Calculations on orthorhombic CsPbBr3 in Pnma with PBE0-1/3 yield a calculated minimum direct band gap of 5.109 eV.
Calculations on PbCdSe2 in Pmc2_1, No. 26 with DFT-PBEsol yield an electron effective mass m* of 0.45 m₀.
Calculations on BaVSbO6 in P312, No. 149 (at the lattice parameters of BaTaSbO6) with hybrid DFT (HSE06) yield a calculated minimum direct band gap of 2.826 eV and a median of the energy distribution of optical transitions of 7.306 eV.
With DFT (LDA), we obtain for S in C222_1, No. 20 a bulk modulus B of 19 GPa. In the lab, S (orthorhombic, Fddd) shows a bulk modulus of 7.7 GPa.
Calculations on Ga2B2N3Sb in R3m, No. 160 with r2SCAN+rVV10 yield a density of states within about 0.2 eV of the Fermi energy of 0.098 states/eV per atom.
Calculations on TaSe2 in R-3m, No. 166 ((0001) biaxial strain, ε = -1.6%) with r2SCAN+D3(BJ) yield a density of states within about 0.2 eV of the Fermi energy of 0.492 states/eV per atom, a mean Fermi velocity ⟨v_F⟩ of 5.414 10⁵ m/s, a strain energy of 5.989 meV atom⁻¹ and a mean in-plane stress σ_∥ (positive = tensile) of -2.725 GPa.
Calculations on CaNiO2 in P4/mmm, No. 123 with r2SCAN-L yield a net spin moment of 0.06 μB per atom.
With DFT (r2SCAN), we obtain for CdSn3S4 in R-3m (on the lattice of CdSn3Se4) an average nearest-neighbor distance of 2.954 Å and a mean S-site bond distance (CN = 6) of 2.973 Å.
With DFT-PBEsol, we obtain for ZrW2TiC4 in C2/m a formation energy per atom of -0.49 eV/atom.
With TM, we obtain for FeSe in P6_3/mmc, No. 194 (remark: not the ground state) a V/N of 15.7 Å^3/atom. Measurements on FeSe (P63/mmc) find a volume of 17.06 Å³/atom (diffraction).
Calculations on BaCaO2 in P4/mmm with HISS yield a calculated minimum direct band gap of 4.182 eV, a Hill shear modulus of 51.99 GPa, an isotropic Young's modulus in the Voigt–Reuss–Hill (VRH) scheme of 131.6 GPa, a C11 of 159.9 GPa, a C12 of 62.55 GPa and a C13 of 56.47 GPa.
Calculations on SnInO4 in I-4m2, No. 119 ((110) biaxial strain, ε = -3.6%) with AM05 yield a density of states within about 0.2 eV of the Fermi energy of 1.117 states/eV per atom.
Calculations on Bi2S3 in P2_1/m, No. 11 (at the lattice parameters of Bi2Se3) with r2SCAN+D4 yield an optical absorption threshold at 10 per micron of 2.251 eV, an optical reflectance for 589 nm light of 37.23 %, a refractive index at 589 nm of 4.102, an optical constant k at λ = 589 nm of 0.327, a refractive index at 193 nm of 0.995 and an optical constant k at λ = 193 nm of 1.504.
Calculations on YAl6BN8 in P3m1, No. 156 with PET-OMat-S (machine-learned potential) yield a V/N of 10.9 Å^3/atom.
With DFT-PBEsol, we obtain for KU2Se6 in Immm, No. 71 a V/N of 25.8 Å^3/atom. When it is measured, the volume is 27.17 Å³/atom (153 K, diffraction).
With DFT-PBEsol, we obtain for MoCu3 in Pmmn a density of states within about 0.2 eV of the Fermi energy of 0.857 states/eV per atom.
Calculations on HgI in I4/mmm, No. 139 (at 0.5 GPa) with r2SCAN+D3(BJ) yield a direction-averaged hole mass m_h (harmonic mean) of 0.518 m₀.
Calculations on SnZn4S3Se2 in Imm2, No. 44 with vdW-DF2 yield an electron effective mass m* of 0.55 m₀.
With hybrid DFT (HSE06), we obtain for Sr2Cu2O5 in Pbam, No. 55 (-2.4% uniaxial strain parallel to [100]) (remark: doubtful) a calculated minimum direct band gap of 0.701 eV.
Calculations on Nb5Mo4 in P-3m1, No. 164 with PET-OMat-S (machine-learned potential) yield a Hill shear modulus of 54.86 GPa, an isotropic Young's modulus in the Voigt–Reuss–Hill (VRH) scheme of 151.2 GPa, a Hill-averaged Poisson ratio of 0.378, a longitudinal acoustic velocity (polycrystalline average) of 5.521 km/s, a polycrystalline shear wave velocity of 2.446 km/s and a Debye temperature derived from elastic moduli of 319.2 K.
With HSEsol, we obtain for MnPdSb4 in P2/m (spins up-up-down-down) (remark: doubtful: it includes the strain energy of another functional's geometry) a ΔE vs. the calculation with initially parallel spins of -5.022 meV per Mn atom.
With BLYP, we obtain for Mo2CrTaN4 in P-3m1, No. 164 a formation energy per atom of -0.68 eV/atom.
Calculations on Ga2TeSe in P63mc (+0.8% biaxial strain in the (0001) plane) with PET-OMat-S+D3(BJ) (machine-learned potential) yield a V/N of 27.5 Å^3/atom.
Calculations on Zn2HgTe3 in P1, No. 1 with PET-OMat-S (machine-learned potential) yield a lowest optical phonon frequency at Γ (imaginary shown as negative) of 20.40 cm⁻¹.
With DFT (LDA), we obtain for ordered Cd0.75Hg0.25S in R3m, No. 160 ((11-20) biaxial strain, ε = +2%) (remark: doubtful: the gap is so narrow that the bands may be crossed or inverted) a calculated minimum direct band gap of 0.133 eV.
With EAM (force field), we obtain for Co3AgAu3 in I4mm, No. 107 a C44 of 62.24 GPa, a Hill-averaged Poisson ratio of 0.385, a longitudinal acoustic velocity (polycrystalline average) of 3.839 km/s, a polycrystalline shear wave velocity of 1.661 km/s and a Debye temperature derived from elastic moduli of 229.7 K.
With DFT (r2SCAN), we obtain for L11 PtCo in R-3m, No. 166 a net spin moment of 1.11 μB per atom. In experiments on PtCo (CuAu type, P4/mmm), the saturation moment per atom is 1 μB (0 K, ordered state).
With HSE06+D3, we obtain for Zr2SnS6 in P-3m1, No. 164 ((0001) biaxial strain, ε = -2.4%) a strain perpendicular to the (0001) plane of 1.062 %.
Calculations on C4Cl3CoO4Ge in R3, No. 146 (at 1 GPa) with DD-RSH-CAM yield a calculated bandgap energy of 6.94 eV.
With DFT-PBEsol, we obtain for SrCu6F8 in R-3 an electron effective mass m* of 1.09 m₀.
Calculations on ordered Mg0.25Hg0.75S in R3m, No. 160 ((0001) biaxial strain, ε = +0.8%) with GW (G₀W₀@r2SCAN) yield a calculated bandgap energy of 0.72 eV.
Calculations on WTiSiC3 in P3m1, No. 156 with DFT-PBEsol (remark: without LO-TO splitting) yield a highest-frequency Γ mode without LO–TO splitting of 782 cm⁻¹.